| crystal | symmetry | system | theory | result | experiment |
|---|---|---|---|---|---|
| CuAu-ordered GaInP2 | P-4m2 | +0.8% biaxial strain in the (001) plane | DFT-PBEsol | cell parameter a 4.020 Å; unit-cell edge length c 5.645 Å; ρ_calc 4.487 g/cm3; nearest-neighbor distance averaged over all atoms 2.424 Å; shortest bond length from P to its first coordination sphere 2.389 Å; largest P–ligand distance in the first coordination shell 2.527 Å | - |
| elpasolite Cs2NaInF6 | - | - | DFT-PBEsol | volume 17.5 Å³/atom | volume = 17.65 Å³/atom (diffraction) |
| Hf2CN | No. 166 | +1% isotropic strain within the (11-20) plane | DFT (r2SCAN) | volume 12.2 Å³/atom | - |
| Ge5Si | No. 164 | -3% biaxial strain parallel to (0001), zero out-of-plane strain | DFT (r2SCAN) | minimum optical phonon frequency ω_min at the Γ point (imaginary modes negative) 47.81 cm-1 | - |